According to GGA-PBE, orthorhombic TiNiSi has a min. plasma freq. over all directions of 0.88 eV, a maximum directional plasma frequency ωp,max of 1.14 eV, an rms Fermi velocity of 2.06 10⁵ m/s, a resistivity–mean free path product of 109.8 10⁻¹⁶ Ω m², a ρ0λ along the optimal transport axis of 84.6 10⁻¹⁶ Ω m² and a resistivity times electron mean free path along the axis where the product is largest of 131.2 10⁻¹⁶ Ω m².
According to Boltzmann equation in PET-MAD, on a structure that the potential relaxed and DFT didn't, La2GeI2 (space group R-3m) (temperature: 300) has a proportion of lattice thermal conductivity due to interband phonon tunnelling at 300 K (Boltzmann transport, machine-learned interatomic potential) of 1 %, a four-phonon scattering rate normalized to the total rate for heat-carrying phonons at 300 K (BTE with MLP force constants) of 9 % and a MFP below which phonons contribute 50% of κ_lat at 300 K (ML potential, BTE) of 40.9 nm.
In the lab, GaSe (phase not stated) shows a density of 5.03 g/cm³ (298 K). According to rev-vdW-DF2, 2H ε-gallium selenide has a volumetric mass density of 4.94 g/cm3 and an energy above the convex hull of competing phases of -68 meV atom⁻¹.
At the DD-RSH-CAM with spin-orbit coupling level, Mg2P2Se6 (space group R-3) shows a calculated DD-RSH-CAM direct–fundamental gap difference Eg,dir − Eg of 0.00 eV.
At the r²SCAN+rVV10 with independent particles and HSE06's gap, at long wavelengths level, ordered Ga0.75Al0.25Sb (space group #121) shows a static birefringence Δn (IPA) of 0.001 and a static refractive index in the independent-particle approximation of 3.54.
According to HSE06 hybrid DFT, ZnInSbTe (space group #160) has a calculated smallest direct gap of 1.02 eV.
At the r²SCAN+rVV10 level, Sr2C6P (space group #187) shows a solar-weighted absorptance of a planar surface of 61 %, a LSPR quality factor −ε′/ε″ (λ = 633 nm) of 0.00, a R(633 nm) of 21 %, a daylight transmittance at a film thickness of 10 nm of 72 %, a difference in reflectivity between polarization directions at a wavelength of 633 nm of 7 points and an ωp,mid/ωp,max (principal values) of 1.
At the r2SCAN meta-GGA level, CaYCdIn (space group F-43m) shows a r2SCAN resistivity of a square wire of width 8 nm at 300 K of 37.4 uOhm cm.
According to r2SCAN meta-GGA, Th2CoAl3 (space group #166) has a largest local moment of 1.53 Bohr magnetons, a μ_0M_s of 0.00 T, an unsigned degree of spin polarisation at EF of 0.0 % and a magnetic energy difference ΔE = E_other − EFM (lowest-energy other order) of -35 meV per magnetic atom.
According to a calculation of effective masses (r²SCAN on HSE06's structure, without spin-orbit coupling), Na3YIn2O6 (space group C2/m) has an average hole effective mass of 4.22 m_0, an electron density-of-states effective mass of 0.35 m_0, a minimum directional electron effective mass of 0.33 m_0, an electron effective mass in the heaviest direction of 0.43 m_0, an energy separation to the next conduction band at the CBM of 3.68 eV and a hole DOS mass of 8.32 m_0.
According to r2SCAN meta-GGA, LaPt5 (space group P6/mmm) has a bulk resistivity at room temperature of 22.4 uOhm cm.
According to r2SCAN meta-GGA, TbTl7 (space group #225) has an average volume per atom of 28.1 A^3/atom.
According to r²SCAN+rVV10, K2Li2Th3P4 (space group #164) has an average volume per atom of 26.8 A^3/atom.
At the an independent-particle absorption spectrum (r²SCAN, shifted to HSE06's gap) level, KBeAs (space group #194) (remark: by direct transitions alone, 0.77 eV above the indirect gap) shows a photon energy at which the absorption coefficient reaches 1 μm⁻¹ of 2.49 eV.
At the r2SCAN meta-GGA level, Th6SiP7 (space group #146) shows a volumetric mass density of 8.29 g/cm3, an energy above the convex hull of competing phases of 106 meV atom⁻¹, a cohesion energy of 6.03 eV per atom and a density of states at the Fermi level of 0.48 per eV per atom.
In the lab, ScH2 (Fm-3m) shows a formation enthalpy of -201 kJ/mol. According to r2SCAN meta-GGA, ScH2 (space group Pnma) has a ΔHf of -0.55 eV per atom.
In experiments on K3AlF6 (I41/a), the refractive index is 1.377 (at 589 nm). At the r²SCAN, of the electrons alone, at long wavelengths level, potassium hexafluoroaluminate (space group #225) shows a Δn of 0.000 and an optical index n of 1.386.
According to r²SCAN+rVV10, RbSc3Te5 (space group #12) (nonmagnetic calculation) has a volumetric mass density of 4.92 g/cm3 and a cohesion energy of 4.35 eV per atom.
At the GGA-PBEsol level, Cs2ZnNi3S4 (space group #21) shows a volumetric mass density of 5.23 g/cm3 and a density of states at the Fermi level of 0.78 per eV per atom.
According to r2SCAN meta-GGA, PrAg2Cd (space group Fm-3m) (remark: 4f moments left out) has a net magnetic moment μ of 0.00 μB per atom.
According to optB88-vdW, Hg2SCN (space group #12) has a calculated Eg of 0.61 eV.
At the harmonic phonons (r²SCAN+U, with PBEsol+U's Born charges) level, CoVO3 (space group #2) shows a softest zone-centre optic mode frequency (r²SCAN+U, negative when imaginary) of 158 cm-1, a r2SCAN+U maximum zone-center phonon frequency without the nonanalytic correction of 702 cm-1, a r2SCAN+U frequency of the lowest cell-doubling zone-boundary phonon (imaginary modes listed as negative) of 109 cm-1, a largest imaginary phonon frequency (r2SCAN+U, reported as negative, 0 if none) of 0 cm-1, a maximum phonon frequency ω_max calculated with r²SCAN+U of 772 cm-1 and an average phonon frequency (r2SCAN+U) of 371 cm-1.
According to HSE06 hybrid DFT, PaO2(IO3) (space group #33) has a calculated smallest direct gap of 4.91 eV and a calculated fundamental gap including spin–orbit effects of 4.39 eV.
At the r2SCAN meta-GGA level, ZnAl (space group P63/mmc) shows a ΔHf of 0.03 eV per atom.